DFT results

Within PET-OMAD-S (machine-learned potential), rock-salt AgBr [Fm-3m] (started as P21/m) is found to have a modulus of rigidity (Hill average) of 9.47 GPa, a polycrystalline Young's modulus (Hill) of 26.73 GPa, an energy difference ΔE vs. the rock salt (B1) structure of -0.32 meV/atom, a VRH Poisson's ratio of 0.412, a longitudinal sound velocity vl (polycrystalline) of 3.048 km/s and a shear sound speed (polycrystalline) of 1.178 km/s. When it is measured, the shear modulus is 8.89 GPa (rock salt, 298 K, Hill average of single-crystal constants, ultrasonic pulse), the Young's modulus is 24.7 GPa, the Poisson's ratio is 0.401 (isotropic-solid value) and the longitudinal speed of sound is 3.06 km/s (low temperature, LA phonon velocity near zone centre).
HfSiC2 [P3m1, No. 156] was studied in SevenNet-0 (machine-learned potential), where its modulus of rigidity (Hill average) equals 61.10 GPa, its polycrystalline Young's modulus (Hill) equals 166.5 GPa, its C11 equals 305.3 GPa, its C12 equals 135.8 GPa, its C13 equals 146.2 GPa and its C33 equals 358.3 GPa.
La2CF [R-3m, No. 166] was studied in SevenNet-l3i5 (machine-learned potential), where its modulus of rigidity (Hill average) equals 23.53 GPa, its polycrystalline Young's modulus (Hill) equals 63.77 GPa, its C11 equals 116.9 GPa, its C12 equals 48.85 GPa, its C13 equals 54.28 GPa and its C33 equals 113.2 GPa.
Within SevenNet-0 (machine-learned potential), PdCoGeSi [Pm, No. 6] is found to have a modulus of rigidity (Hill average) of 44.38 GPa and a polycrystalline Young's modulus (Hill) of 122.1 GPa.
tetragonal hafnium(IV) oxide was studied in AM05, where its modulus of rigidity (Hill average) equals 74.65 GPa, its polycrystalline Young's modulus (Hill) equals 200.3 GPa, its C11 equals 401.1 GPa, its C12 equals 241.7 GPa and its C13 equals 79.10 GPa. Experimentally, HfO2 (P21/c) has a shear modulus of 109.2 GPa (powder, sonic resonance at room temperature). Experimentally, HfO2 (monoclinic, P21/c) has a Young's modulus of 246 GPa (ceramic, 298 K).
ordered HgS0.8Se0.2 [R3m, No. 160] was studied in Stillinger-Weber (force field), where its modulus of rigidity (Hill average) equals 22.96 GPa, its polycrystalline Young's modulus (Hill) equals 61.59 GPa, its C11 equals 98.52 GPa, its C12 equals 49.86 GPa, its C13 equals 46.09 GPa and its C33 equals 101.6 GPa.
CaBaSn2O6 [P4/mmm, No. 123] was studied in rigid-ion Morse (force field), where its modulus of rigidity (Hill average) equals 89.58 GPa, its polycrystalline Young's modulus (Hill) equals 225.5 GPa, its C11 equals 283.1 GPa, its C12 equals 96.58 GPa, its C13 equals 89.29 GPa and its C33 equals 286.3 GPa.
Within PET-OMAD-S (machine-learned potential), In3Ga2ScN6 [P3m1] is found to have a modulus of rigidity (Hill average) of 56.24 GPa, a polycrystalline Young's modulus (Hill) of 149.2 GPa, a C11 of 224.2 GPa, a C12 of 107.7 GPa, a C13 of 93.78 GPa and a C33 of 252.6 GPa.
Within MACE-MPA-0 (machine-learned potential), AgAuSn [I4/mmm, No. 139] is found to have a modulus of rigidity (Hill average) of 15.37 GPa, a polycrystalline Young's modulus (Hill) of 42.77 GPa, a C11 of 78.13 GPa, a C12 of 65.37 GPa, a C13 of 56.51 GPa and a C33 of 80.42 GPa.
Hf2TiS3Se3 [P3m1, No. 156] was studied in PET-OMAD-S+D3(BJ) (machine-learned potential), where its modulus of rigidity (Hill average) equals 34.33 GPa, its polycrystalline Young's modulus (Hill) equals 83.12 GPa, its C11 equals 124.6 GPa, its C12 equals 26.05 GPa, its C13 equals 18.83 GPa and its C33 equals 70.95 GPa.
CoPt2NiGe4 [Pm] was studied in SevenNet-l3i5 (machine-learned potential), where its modulus of rigidity (Hill average) equals 34.87 GPa, its polycrystalline Young's modulus (Hill) equals 96.84 GPa, its VRH Poisson's ratio equals 0.389, its longitudinal sound velocity vl (polycrystalline) equals 4.171 km/s, its shear sound speed (polycrystalline) equals 1.781 km/s and its Debye temperature (elastic) equals 242.6 K.
Within SevenNet-l3i5+D3(BJ) (machine-learned potential), Y2GeSiO7 [C2/m] (C2/m order with 100% unlike pairs) is found to have a modulus of rigidity (Hill average) of 49.15 GPa, a polycrystalline Young's modulus (Hill) of 130.8 GPa, a highest Γ-point phonon frequency of the simulation cell of 994.8 1/cm and an energy per atom referenced to the Cm atomic arrangement of 0.298 meV/atom.